Simulation summary

Q: What does PBE give for trigonal CuPtLi (P3m1)?
A: The volume is 13.8 Å³/atom.

Q: What does r²SCAN give for rhombohedral TaTi$_{2}$O (R$\bar{3}$m)?
A: The volume is 13.8 Å³/atom.

Q: What does r²SCAN+rVV10 give for tetragonal PoTe (P4/mmm)?
A: The volume is 34.3 Å³/atom.

Q: What does r²SCAN give for cubic CdTi$_{3}$N (Pm$\bar{3}$m)?
A: The volume is 14.5 Å³/atom.

Q: What does r²SCAN give for monoclinic Ga$_{2}$Cu$_{2}$Te$_{3}$Se (C2)?
A: The volume is 25.9 Å³/atom.

Task: estimate the r²SCAN result for tetragonal SbBO$_{4}$ (I4$_{1}$/amd).
Answer: volume 9.0 Å³/atom

Task: estimate the r²SCAN+rVV10 result for monoclinic NaPS$_{3}$ (Pm).
Answer: volume 21.3 Å³/atom

Task: estimate the optB86b-vdW result for β-tellurium monoiodide (C2/m).
Answer: volume 38.2 Å³/atom
Experimentally, it has a volume of 37.97 Å³/atom (diffraction).